crystal	symmetry	case	functional	remark	result	lab value
zinc-blende aluminum phosphide	F-43m	(111)-plane biaxial strain: -2.4%	SevenNet-l3i5 (machine-learned potential)	-	volume 20.1 Å³ per atom	-
GdYIr3Ga	R3m	at 8 GPa	PBEsol	-	lattice constant a 5.434 Å; lattice constant c 11.86 Å; density 14.66 g/cm³; mean distance to the nearest neighbour 2.657 Å; shortest distance from Y to its first shell of neighbours 2.929 Å; longest distance from Y to its first shell of neighbours 3.287 Å	-
ordered SnS1.5Se0.5	P-1	(100)-plane biaxial strain: -0.8%	HSE06+D3(BJ)	-	computed smallest direct gap 1.588 eV; energy relative to the unstrained cell 1.498 meV/atom; mean in-plane stress, positive in tension -1.337 GPa	-
CdSbO2F	P21/m	-	r2SCAN+D3(BJ)	-	lowest optical phonon at the zone centre (negative if imaginary) 27.68 cm⁻¹	-
Cu4Ag4Ge	I4/mmm	-	SevenNet-0 (machine-learned potential)	-	bulk modulus 105 GPa	-
MoTaNb2W4	C2/m	-	PBEsol	-	volume 16.2 Å³ per atom	-
tetragonal perovskite strontium hafnate	-	(100)-plane biaxial strain: +3%	PET-OMat-S (machine-learned potential)	-	energy relative to the unstrained cell 23.80 meV/atom; mean in-plane stress, positive in tension 8.700 GPa	-
WMo8	I4/mmm	-	EAM (force field)	-	bulk modulus 274 GPa	-
Al4NP2Sb	P-4m2	-	PBEsol	without LO-TO splitting	top optical phonon 474 cm⁻¹	-
B4N2PAs	P3m1	at 6 GPa	PBEsol	-	computed band gap 0.00 eV	-
CsCuO2	Cmcm	-	PBEsol	-	lowest optical phonon at the zone centre (negative if imaginary) 55.19 cm⁻¹; mean lattice thermal conductivity at 300 K 3.990 W/(m K); mean lattice thermal conductivity at 300 K with a single isotope of each element 4.026 W/(m K)	-
CuHg2BS4	I-4	-	LDA	-	computed band gap 0.31 eV	-
ordered Ba0.5Ca1.5La	P4/mmm	-	HSE06	-	density of states within about 0.4 eV of the Fermi level 1.132 states/eV per atom; highest zone-centre vibration of the computed cell 159.3 cm⁻¹	-
In2Mg	C2/m	-	PET-MAD-S 1.6 (machine-learned potential)	-	energy of formation -0.08 eV per atom	-
Pb2CdSeTe2	Imm2	-	PET-OMat-S (machine-learned potential)	-	volume 31.3 Å³ per atom	-
Cs2N3I	P4/mbm	-	PBEsol	-	bulk modulus 15 GPa	-
silver hexafluoroantimonate (AgSbF6)	R-3	-	HISS	-	computed band gap 5.14 eV	-
ordered Cd0.25Zn0.75S	P-4m2	-	HSE06	without LO-TO splitting	top optical phonon 327 cm⁻¹	-
Nb2Cr3Mo	R-3m	(0001)-plane biaxial strain: +1%	PET-OMat-S (machine-learned potential)	-	volume 15.0 Å³ per atom	-
CdInAlSe4	I-4	-	r2SCAN	without LO-TO splitting	top optical phonon 365 cm⁻¹	-
Pb4CdSe2Te3	R3m	-	PBEsol	-	energy of formation -0.41 eV per atom	-
strontium carbonate (SrCO3)	R3m	-	PBEsol	-	static permittivity 8.5	SrCO3 (strontianite, Pnma): static permittivity = 8.85 (at 1 MHz)
ordered AlP0.25As0.5Sb0.25	P-4m2	-	r2SCAN+D3(BJ)	doubtful	hole mass (harmonic mean over directions) 0.289 m_e	-
CdZn5STe2Se3	Cm	-	DSH	-	computed band gap 2.35 eV	-
Sc2Pt2Zn	C2/m	-	MACE-MPA-0 (machine-learned potential)	-	volume 18.4 Å³ per atom	-
Ta2W3Ni	R-3m	-	LDA	-	density of states within about 0.2 eV of the Fermi level 1.245 states/eV per atom	-
In2GaP2As	P3m1	-	r2SCAN+rVV10	-	computed band gap 0.37 eV	-
CsCl2	I4/mmm	-	PET-OMat-S+D3(BJ) (machine-learned potential)	-	volume 38.3 Å³ per atom	-
tantalum ditelluride (TaTe2)	P63/mmc	lattice fixed to that of VTe2	HSEsol	-	computed band gap 0.00 eV	unstrained TaTe2 (C2/m): band gap = 0 eV (metallic, no gap)
Pd3Zn	P-6m2	-	rMS-RPBEl	-	volume 14.5 Å³ per atom	-
germanium diselenide (GeSe2)	I-42d	(110)-plane biaxial strain: -3%	rVV10	doubtful: it relaxed to a cell whose proportions differ from the given one's by over 8%	energy relative to the unstrained cell 7.335 meV/atom; mean in-plane stress, positive in tension -1.396 GPa	-
ordered Ga0.75Al0.25N	I-42m	(001)-plane biaxial strain: -1.2%	PBEsol	-	lowest optical phonon at the zone centre (negative if imaginary) 199.4 cm⁻¹; mean lattice thermal conductivity at 300 K 117.2 W/(m K); lattice thermal conductivity across the c axis at 300 K 117.3 W/(m K); lattice thermal conductivity along the c axis at 300 K 117.0 W/(m K); mean lattice thermal conductivity at 300 K with a single isotope of each element 128.3 W/(m K)	-